Formula, Space group, System, measured, Functional, Remark, E_vac − E_VBM [eV]
zinc-blende GaP, F-43m, "(110) surface, 3.9 Å film", ionisation energy = 6.01 eV ((110) face), DFT (PBE), -, 5.60
In6Te5S, -, sheet, -, DFT (PBE), doubtful, 5.47
cotunnite-type CaH2, Pnma, "(010) surface, 7.1 Å film", -, hybrid DFT (HSE06), -, 4.99
NaHFCl, R3m, "(11-20) surface, 4.1 Å film", -, PBE0@PBE, -, 8.95